DFT results

Within r2SCAN meta-GGA, Cr12Ir3Rh (No. 202) is found to have a calculated density of 11.12 g/cc, a mean nearest-neighbour distance of 2.363 Å, an a of 9.201 Å, an average nearest-neighbor distance around Ir (CN = 12) of 2.573 Å and an average nearest-neighbor distance around Rh (CN = 12) of 2.568 Å.

Pb8Sn2Se3S3Te4 (No. 38) was studied in r2SCAN meta-GGA, where its calculated density equals 7.391 g/cc, its mean nearest-neighbour distance equals 2.961 Å, its a equals 6.273 Å, its b-axis length equals 6.273 Å, its length of lattice vector c equals 31.27 Å and its average nearest-neighbor distance around Se (CN = 6) equals 3.105 Å.

Within r2SCAN meta-GGA, KAg3Cl2F4 (No. 65) (remark: doubtful) is found to have a calculated density of 4.305 g/cc, a mean nearest-neighbour distance of 2.274 Å, an a of 8.904 Å, a b-axis length of 12.03 Å, a length of lattice vector c of 3.672 Å and an average nearest-neighbor distance around F (CN = 2) of 2.307 Å.

Ca2Ag8BiSb (No. 115) was studied in r2SCAN meta-GGA, where its calculated density equals 8.303 g/cc, its mean nearest-neighbour distance equals 2.971 Å, its average nearest-neighbor distance around Bi (CN = 16) equals 3.355 Å and its average nearest-neighbor distance around Sb (CN = 16) equals 3.344 Å.

K2NaPb2Cl8 (P-1) was studied in r2SCAN meta-GGA, where its calculated density equals 2.821 g/cc, its mean nearest-neighbour distance equals 2.797 Å, its a equals 8.468 Å, its b-axis length equals 8.528 Å, its average nearest-neighbor distance around K (CN = 6) equals 3.121 Å and its average nearest-neighbor distance around Na (CN = 6) equals 2.869 Å.

Within DFT (PBEsol), FeCoPt2Ni3 (P2/m) is found to have a calculated density of 13.24 g/cc, a mean nearest-neighbour distance of 2.493 Å, an a of 4.513 Å, a b-axis length of 2.620 Å, a length of lattice vector c of 14.53 Å and a conventional unit-cell parameter β of 96.15 degrees.

Within r2SCAN meta-GGA, Ta8V8Fe5Co3 (P422) is found to have a calculated density of 11.39 g/cc, a mean nearest-neighbour distance of 2.458 Å, an a of 5.845 Å, a length of lattice vector c of 9.860 Å, an average nearest-neighbor distance around Co (CN = 10) of 2.486 Å and an average nearest-neighbor distance around Fe (CN = 10) of 2.516 Å.

Within r2SCAN meta-GGA, K2CuBrCl6 (No. 139) is found to have a calculated density of 2.521 g/cc, a mean nearest-neighbour distance of 2.552 Å, an a of 7.423 Å, a length of lattice vector c of 10.39 Å and an average nearest-neighbor distance around K (CN = 12) of 3.718 Å.

Th4Cu3AgAs4O4 (No. 121) was studied in r2SCAN meta-GGA, where its calculated density equals 9.671 g/cc, its mean nearest-neighbour distance equals 2.456 Å, its a equals 5.634 Å, its length of lattice vector c equals 17.20 Å, its average nearest-neighbor distance around Cu (CN = 4) equals 2.524 Å and its average nearest-neighbor distance around Ag (CN = 4) equals 2.601 Å.

Within HSE06 hybrid DFT, Zn2CdHgTe3Se (No. 8) is found to have a calculated density of 6.168 g/cc, a mean nearest-neighbour distance of 2.616 Å, an a of 8.823 Å, a b-axis length of 8.787 Å, a length of lattice vector c of 7.678 Å and a conventional unit-cell parameter β of 125.0 degrees.

Within DFT (PBEsol), FeCo2SiGe (Pmma) is found to have a calculated density of 7.691 g/cc, a mean nearest-neighbour distance of 2.344 Å, an a of 4.827 Å, a b-axis length of 3.774 Å, a length of lattice vector c of 6.505 Å and an average nearest-neighbor distance around Ge (CN = 6) of 2.365 Å.

W4S6TeSe (No. 6) was studied in r²SCAN+D3(BJ), where its calculated density equals 8.181 g/cc, its mean nearest-neighbour distance equals 2.444 Å, its a equals 5.584 Å, its b-axis length equals 3.228 Å, its length of lattice vector c equals 12.90 Å and its conventional unit-cell parameter β equals 98.27 degrees.

Within r2SCAN meta-GGA, rhombohedral NaNbO3 (No. 161) is found to have a calculated density of 4.547 g/cc, an a of 5.488 Å, a length of lattice vector c of 13.77 Å and an average nearest-neighbor distance around Nb (CN = 6) of 2.002 Å. As measured, it has a = 5.486, c = 13.73 Å (84 K, diffraction). As measured, NaNbO3 (orthorhombic, Pbcm) has a density of 4.55 g/cm³.

Within HSE06 hybrid DFT, Cd2AlGaAs2S2 (No. 6) is found to have a calculated density of 4.630 g/cc, a mean nearest-neighbour distance of 2.412 Å, an average nearest-neighbor distance around Ga (CN = 4) of 2.435 Å and an average nearest-neighbor distance around Al (CN = 4) of 2.422 Å.

Co2Ni5Ir (No. 139) was studied in r2SCAN meta-GGA, where its calculated density equals 11.11 g/cc, its mean nearest-neighbour distance equals 2.491 Å, its a equals 4.982 Å, its length of lattice vector c equals 7.268 Å, its average nearest-neighbor distance around Ir (CN = 12) equals 2.517 Å and its average nearest-neighbor distance around Ni (CN = 12) equals 2.517 Å.

Nb2CrMo3 (No. 166) was studied in r2SCAN meta-GGA, where its calculated density equals 8.938 g/cc, its mean nearest-neighbour distance equals 2.695 Å, its a equals 5.232 Å, its length of lattice vector c equals 12.36 Å, its average nearest-neighbor distance around Cr (CN = 6) equals 2.554 Å and its average nearest-neighbor distance around Mo (CN = 6) equals 2.595 Å.